Computed values

## Ru2HfGe2 (space group I4/mmm)
SevenNet-l3i5 (machine-learned potential) results
remark: without LO-TO splitting
top zone-centre optical mode: 299 cm-1

## carbon dioxide (space group #167)
r2SCAN+D3(BJ) results
remark: without LO-TO splitting
top zone-centre optical mode: 2408 cm-1
measured: CO2 (alpha-CO2 (cubic), Pa-3): highest zone-centre phonon = 2344 cm⁻¹ (film, 65 K, infrared transmission spectroscopy)

## Na$_{2}$O$_{8}$IBr (space group #119)
GGA-PBEsol results
remark: without LO-TO splitting
top zone-centre optical mode: 870 cm-1

## Cd$_{3}$AsCl$_{3}$ (space group #6)
GGA-PBEsol results
remark: without LO-TO splitting
top zone-centre optical mode: 248 cm-1

## Ga$_{5}$Pt$_{2}$ (space group #166)
GGA-PBEsol results
remark: without LO-TO splitting
top zone-centre optical mode: 249 cm-1

## Mo2VCr2N5 (space group R3m)
MACE-MPA-0 (machine-learned potential) results
remark: doubtful: it relaxed to a cell whose proportions differ from the given one's by over 8%; without LO-TO splitting
top zone-centre optical mode: 492 cm-1

## AlSnFe (space group #107)
PET-OMat-S (machine-learned potential) results
remark: without LO-TO splitting
top zone-centre optical mode: 338 cm-1

## TiMoV$_{2}$N$_{4}$ (space group #187)
MACE-MPA-0 (machine-learned potential) results
remark: without LO-TO splitting
top zone-centre optical mode: 580 cm-1

## Li$_{2}$SiSe$_{3}$ (space group #9)
GGA-PBEsol results
remark: without LO-TO splitting
top zone-centre optical mode: 472 cm-1

## C3H9ISn (space group P21/m), at 4.5 GPa
r2SCAN+D3(BJ) results
remark: doubtful: the cells may differ in a second way, such as a distortion that only some of them made, so their differences needn't come from the stated change; without LO-TO splitting
top zone-centre optical mode: 3219 cm-1

## Pd$_{3}$MnTi$_{4}$ (space group #123)
MACE-MPA-0 (machine-learned potential) results
remark: without LO-TO splitting
top zone-centre optical mode: 249 cm-1

## Nb3Ru4Al (space group R-3m)
PET-MAD-S 1.6 (machine-learned potential) results
remark: without LO-TO splitting
top zone-centre optical mode: 278 cm-1

## PdMg$_{2}$H$_{4}$ (space group #139)
PET-MAD-S 1.6 (machine-learned potential) results
remark: without LO-TO splitting
top zone-centre optical mode: 2076 cm-1

## Ir$_{3}$Ti$_{4}$ (space group #148)
PET-OMat-S (machine-learned potential) results
remark: without LO-TO splitting
top zone-centre optical mode: 277 cm-1

## C$_{10}$H$_{10}$Br$_{4}$ (space group #14), at 2 GPa
r2SCAN+D3(BJ) results
remark: without LO-TO splitting
top zone-centre optical mode: 3205 cm-1

## PbCd$_{6}$S$_{3}$Te$_{4}$ (space group #160)
PET-MAD-S 1.6 (machine-learned potential) results
remark: without LO-TO splitting
top zone-centre optical mode: 272 cm-1